DFT results

Li2NbBiO6 (space group R-3), (11-20) surface, 10.4 Å film
functional: HSE06@PBE
EA: 6.00 eV

MnSiN2 (space group Pna2_1)
functional: DFT-PBEsol
maximum atom-resolved spin moment: 3.990 μB

wurtzite GaP (space group P6_3mc)
functional: PET-MAD-S 1.6 (machine-learned potential)
volume per atom: 20.2 Å³ per atom
observed: GaP (F-43m): volume 20.24 Å³/atom (diffraction)

ordered ZnSi0.25Ge0.75N2 (space group P1)
functional: PET-MAD-S 1.6 (machine-learned potential)
G_Hill: 83.34 GPa
Young's modulus E in the Hill approximation: 214.9 GPa
maximum phonon frequency at Γ (simulation cell): 841.9 cm⁻¹
excess enthalpy over a mechanical mixture of P21/c ZnGeN2 and P21/c ZnSiN2: 3.591 meV/atom
isotropic Poisson ratio (VRH): 0.289
isotropic aggregate V_P: 7.137 km/s